Calculated properties

Within r2SCAN, ordered Sr₀.₂₅Ca₀.₇₅O [No. 221] is found to have a dE_g/dP of -12.0 meV/GPa, a theoretical band gap volume deformation potential of 1.32 eV, a theoretical aV (lowest direct gap) of 1.32 eV and an incompressibility K of 110 GPa.
HfGeS4 [Cmc21] was studied in r2SCAN+rVV10, where its dE_g/dP equals -67.8 meV/GPa, its theoretical band gap volume deformation potential equals 1.88 eV, its theoretical aV (lowest direct gap) equals 2.30 eV and its incompressibility K equals 27.8 GPa.
NiAsF [No. 4] was studied in r2SCAN, where its dE_g/dP equals -11.9 meV/GPa, its theoretical band gap volume deformation potential equals 1.15 eV, its theoretical aV (lowest direct gap) equals 1.58 eV, its logarithmic derivative of the magnetic moment with respect to volume equals 0.97 and its incompressibility K equals 96.3 GPa.
C₂H₇NO₃S [No. 14] was studied in r2SCAN+rVV10, where its dE_g/dP equals 209 meV/GPa, its theoretical band gap volume deformation potential equals -4.25 eV, its theoretical aV (lowest direct gap) equals -4.45 eV and its incompressibility K equals 20.4 GPa.
Within r2SCAN, GaSr₃N₃ [No. 176] is found to have a dE_g/dP of 19.4 meV/GPa, a theoretical band gap volume deformation potential of -1.31 eV, a theoretical aV (lowest direct gap) of -1.35 eV and an incompressibility K of 67.2 GPa.
Within r2SCAN+rVV10, C10H20O2Si [P-1] is found to have a dE_g/dP of 162 meV/GPa, a theoretical band gap volume deformation potential of -2.13 eV, a theoretical aV (lowest direct gap) of -2.08 eV and an incompressibility K of 13.1 GPa.
Ba3MnNb2O9 [P-3m1] was studied in r2SCAN+U, where its dE_g/dP equals -59.2 meV/GPa, its theoretical band gap volume deformation potential equals 8.43 eV, its theoretical aV (lowest direct gap) equals 8.46 eV, its logarithmic derivative of the magnetic moment with respect to volume equals 0.08 and its incompressibility K equals 142 GPa.
Within r2SCAN, RuCa₃LiO₆ [No. 167] is found to have a dE_g/dP of -11.3 meV/GPa, a theoretical band gap volume deformation potential of 1.29 eV, a theoretical aV (lowest direct gap) of 1.29 eV, a logarithmic derivative of the magnetic moment with respect to volume of 0.15 and an incompressibility K of 114 GPa.
Within r2SCAN, Cd₃PrP₃ [No. 194] (remark: 4f levels left out) is found to have a dE_g/dP of -28.6 meV/GPa, a theoretical band gap volume deformation potential of 1.92 eV, a theoretical aV (lowest direct gap) of -3.02 eV and an incompressibility K of 67.0 GPa.
In experiments on Ti2Ho2O7 (Fd-3m), the bulk modulus is 193.5 GPa (single crystal, resonant ultrasound spectroscopy). Within r2SCAN, Ti₂Ho₂O₇ [No. 227] (remark: 4f levels left out) is found to have a dE_g/dP of 12.3 meV/GPa, a theoretical band gap volume deformation potential of -2.59 eV, a theoretical aV (lowest direct gap) of -2.02 eV and an incompressibility K of 210 GPa.
PdSr₂O₃ [No. 71] was studied in r2SCAN, where its dE_g/dP equals 5.3 meV/GPa, its theoretical band gap volume deformation potential equals -0.55 eV, its theoretical aV (lowest direct gap) equals -1.61 eV and its incompressibility K equals 105 GPa.
CrSrF₆ [No. 148] was studied in r2SCAN+U, where its dE_g/dP equals -47.1 meV/GPa, its theoretical band gap volume deformation potential equals 0.59 eV, its theoretical aV (lowest direct gap) equals 0.31 eV, its logarithmic derivative of the magnetic moment with respect to volume equals 0.01 and its incompressibility K equals 12.6 GPa.
Measurements on HfTiO4 (columbite-type (alpha-PbO2), disordered cations, Pbcn) find a bulk modulus of 147 GPa (ceramic, 300 K, high-pressure x-ray diffraction). HfTiO4 [I41/a] was studied in r2SCAN, where its dE_g/dP equals 5.7 meV/GPa, its theoretical band gap volume deformation potential equals -1.22 eV, its theoretical aV (lowest direct gap) equals -1.84 eV and its incompressibility K equals 215 GPa.
BaHfB₂O₆ [No. 167] was studied in r2SCAN, where its dE_g/dP equals -4.4 meV/GPa, its theoretical band gap volume deformation potential equals 0.38 eV, its theoretical aV (lowest direct gap) equals 0.38 eV and its incompressibility K equals 87.7 GPa.
Within r2SCAN+rVV10, C₇H₅Cl₂NO [No. 9] is found to have a dE_g/dP of -2.3 meV/GPa, a theoretical band gap volume deformation potential of 0.03 eV, a theoretical aV (lowest direct gap) of 0.50 eV and an incompressibility K of 11.5 GPa.
Within r2SCAN, AgTeO4 [Cccm] is found to have a dE_g/dP of 9.8 meV/GPa, a theoretical band gap volume deformation potential of -0.72 eV, a theoretical aV (lowest direct gap) of -0.94 eV, a logarithmic derivative of the magnetic moment with respect to volume of -0.09 and an incompressibility K of 73.7 GPa.